DFT results

1. UBiTe (P4/nmm), +1% equibiaxial strain in (001): DFT-PBEsol V/N 28.5 A^3/atom
2. YAu₂Al₂ (I4/mmm): PBEsol+SOC V/N 19.2 A^3/atom
3. Y2CoPdC (P4/mmm), +1% biaxial strain in the (001) plane: BEEF-vdW V/N 18.3 A^3/atom
4. ramsdellite TiO₂ (Pnma): SevenNet-0 (machine-learned potential) V/N 11.8 A^3/atom [experiment: volume 11.43 Å³/atom (diffraction)]